{"compound": "tetragonal PTO", "space_group": "P4mm, #99", "method": "MACE-MPA-0 (machine-learned potential)", "volume per atom [Å3/atom]": 14.4, "observed": "volume = 12.67 Å³/atom (158 K, diffraction)"}
{"compound": "HfTiCN", "space_group": "R3m, #160", "method": "PET-OMAD-S (machine-learned potential)", "volume per atom [Å3/atom]": 10.7}
{"compound": "NiCoGeSi", "space_group": "Pmm2, #25", "system": "uniaxially strained by +2.4% along [001]", "method": "PBE", "remark": "doubtful: it relaxed to a cell whose proportions differ from the given one's by over 8%", "volume per atom [Å3/atom]": 12.5}
{"compound": "Re2V2TaSc", "space_group": "Imm2, #44", "system": "at a pressure of 12 GPa", "method": "PBEsol", "volume per atom [Å3/atom]": 15.0}
{"compound": "wurtzite aluminum arsenide", "space_group": "P6_3mc, #186", "method": "LDA", "volume per atom [Å3/atom]": 22.5, "observed": "AlAs (F-43m): volume = 22.67 Å³/atom (diffraction)"}
{"compound": "Bi2SnP2I2", "space_group": "R3m, #160", "method": "LDA", "volume per atom [Å3/atom]": 27.9}
{"compound": "ZrSiC2", "space_group": "R3m, #160", "method": "PBEsol", "volume per atom [Å3/atom]": 13.1}
{"compound": "Ni2PdPtSi4", "space_group": "Pm, #6", "system": "under biaxial strain of -1% in the (010) plane", "method": "PW91", "volume per atom [Å3/atom]": 13.8}